First-principles data

WMo8 (space group I4/mmm), +3.6% biaxial strain in the (100) plane
functional: EAM (force field)
strain energy Es: 61.25 meV/atom
average in-plane stress (tensile positive): 16.40 GPa

Ga3BP4 (space group R3m), +2% uniaxial strain along [0001], other dimensions held
functional: GW (G₀W₀@HSE06)
calculated bandgap energy: 1.87 eV

L12 TiPd3, +1% biaxial strain in the (001) plane
functional: MEAM (force field)
cell volume per atom: 15.0 A^3/atom
experiment: unstrained TiPd3 (Pm-3m): volume = 13.94 Å³/atom (diffraction)

W8AlB3 (space group P422)
functional: LAK
remark: doubtful: it includes the strain energy of another functional's geometry
ΔE_mix vs. I4/mcm W2B and I4/mcm W2Al: 44.63 meV/atom

Mg2LiAg (space group Fm-3m)
functional: HSE06
remark: doubtful: it includes the strain energy of another functional's geometry
heat of formation: -0.20 eV atom⁻¹

chalcopyrite zinc germanium diphosphide, -1% biaxial strain in the (001) plane
functional: HSE06
calculated Eg (direct): 2.163 eV
experiment: unstrained ZnGeP2 (I-42d): smallest direct gap = 2.34 eV (300 K, reflectance spectra)

ordered Cd0.2Zn0.8S (space group R3m)
functional: r2SCAN
cell volume per atom: 20.6 A^3/atom

SrInSnH (space group P3m1)
functional: PBE0+SOC
calculated bandgap energy: 1.20 eV